Benchmark for 1T-LiTiS2 (P-3m1)

Lattice constant c
- calculated, DFT-PBEsol: 6.157 Å
- calculated, DFT-r2SCAN: 6.192 Å
- measured: 6.188 Å (diffraction)
- measured: 6.195 Å
- measured: 6.18 Å (filled CdI2 type)

Lattice constant a
- calculated, DFT-r2SCAN: 3.441 Å
- calculated, DFT-PBEsol: 3.383 Å
- measured: 3.455 Å
- measured: 3.435 Å (filled CdI2 type)

Volume
- calculated, LDA+U: 15.2 Å³/atom
- calculated, SevenNet-l3i5 (machine-learned potential): 16.01 Å³/atom
- calculated, WC: 15.49 Å³/atom
- calculated, DFT (LDA): 14.82 Å³/atom
- calculated, RPBE: 16.48 Å³/atom
- calculated, DFT-HSE06: 15.56 Å³/atom
- calculated, DFT-PBE: 15.91 Å³/atom
- calculated, MACE-MPA-0 (machine-learned potential): 15.99 Å³/atom
- calculated, PET-MAD-S 1.6 (machine-learned potential): 15.83 Å³/atom
- calculated, DFT-PBEsol: 15.26 Å³/atom
- calculated, r2SCAN+rVV10: 15.89 Å³/atom
- calculated, HISS: 15.51 Å³/atom
- calculated, PET-OMat-S (machine-learned potential): 15.95 Å³/atom
- calculated, DFT-r2SCAN: 16.14 Å³/atom
- measured: 16.03 Å³/atom (diffraction)